DFT-HSE06 run on (112̄0) MgCd₂Zn₂Te₅ surface (R3m), 8.9 Å thick layer finished: ionization potential = 5.88 eV
rev-vdW-DF2 run on PbCdHgZn₃Se₆ (Cm) (remark: doubtful: it includes the strain energy of another functional's geometry) finished: formation energy = -0.48 eV per atom
DFT-HSE06 run on mercury(II) sulfide (HgS) (P6₃mc), (101̄0) surface plane, 10.8 Å thick layer finished: calculated band gap = 0.78 eV [measured: bulk HgS (P3121): band gap = 2.1 eV (red form)]
r2SCAN+D3(BJ) run on NbWMo₂S₈ (Pmm2), neutral H in an interstitial position, supercell size: 24 atoms finished: density of states within about 0.4 eV of the Fermi level = 0.183 states/eV per atom
HSE06@PBE run on (112̄0) Ga₂PAs surface (P3m1), 7.8 Å thick layer finished: electron affinity = 3.55 eV
DFT-r2SCAN run on Pt₂Al₃ (P3̄m1), neutral missing Al atom (11-fold site), -0.8% biaxial (0001) strain, 30-atom supercell, Al-rich conditions (remark: doubtful: it includes the strain energy of another functional's geometry) finished: formation energy = 2.88 eV
rSCAN run on Mg3CdZn2O6 (P3m1), N substituting for O (site 2 of 6), 16.7% N finished: calculated gap between filled and empty levels = 0.000 eV
revPBE+D3(BJ) run on (112̄0) LaLuCO surface (R3m), 5.3 Å thick layer finished: calculated smallest direct gap = 0.372 eV
DFT-PBE run on Sr₅Ta₂Nb₂O₁₅ (P3̄m1) finished: mean electron effective mass = 0.73 electron masses
DFT-PBE run on TaSi₃C₄ (P3m1) finished: volume = 11.5 Å³ per atom
DFT-r2SCAN run on rhombohedral BiFeO3 (R3c) finished: lattice constant a = 5.574 Å, lattice constant c = 13.84 Å [measured: a = 5.571, c = 13.868 Å (rhombohedrally distorted perovskite, single crystal, 300 K, hexagonal setting, single-crystal X-ray diffraction)]
DFT-PBE run on AlB₂N₃ (Imm2) finished: volume = 7.4 Å³ per atom
DFT-PBEsol run on (100) Ti₃Cr₂N₅ surface (C2/m), 17.0 Å thick layer finished: surface energy = 2.69 J/m²
AM05 run on Bi₂MnAlO₆ (R3) (remark: doubtful: it includes the strain energy of another functional's geometry) finished: energy of mixing from BiAlO3 and BiMnO3 in the R3c structure = 46.72 meV/atom
DFT-PBE run on Ga₂Al₂N₃As (Cm), neutral N interstitial, supercell size: 32 atoms finished: density of states within about 0.4 eV of the Fermi level = 0.108 states/eV per atom
DFT-PBEsol run on CuAl₃ (C2/m), Ga substitutional on Al (next to 8 Al and 4 Cu), 2.08% Ga substitution finished: density of states within about 0.4 eV of the Fermi level = 0.331 states/eV per atom
DFT-PBEsol run on C15 ZrNi₂, Pt substitutional on Ni, on 1 of 16 sublattice sites finished: lattice constant a = 6.913 Å, mean distance from the doped site to its 6 nearest neighbours = 2.511 Å, change in volume per atom = 1.711 %
DFT (LDA) run on ScGe₂SbTe₅ (P3m1), Bi substitutional on Ge (site 2 of 2), on 1 of 8 sublattice sites (remark: doubtful: it includes the strain energy of another functional's geometry) finished: substitution energy = 0.54 eV
HSEsol run on TiZrSn₂S₈ (C2/m) finished: calculated band gap = 0.83 eV
r2SCAN+D3(BJ)+SOC run on W₂NbS₄Se₂ (Cm), two-dimensional structure, 1 layer thick (remark: doubtful) finished: density of states at the Fermi level = 0.399 states/eV per atom
DFT-PBE run on (112̄0) Ge₂SiC surface (P3m1), 5.2 Å thick layer (remark: doubtful: it includes the strain energy of another functional's geometry) finished: surface energy = 0.54 J/m²
DFT-r2SCAN run on WGeSi (Cm) finished: lattice constant a = 7.986 Å, lattice constant b = 4.624 Å, lattice constant c = 12.23 Å, β of the conventional cell = 109.0 °
rSCAN run on MoSeTe (P3̄m1) (remark: doubtful: it includes the strain energy of another functional's geometry) finished: formation energy = -0.51 eV per atom
DFT-PBEsol run on Sc₅GaN₆ (P6̄2m) (remark: doubtful) finished: mean electronic relative permittivity = 7.651, long-wavelength refractive index (mean over directions) = 2.766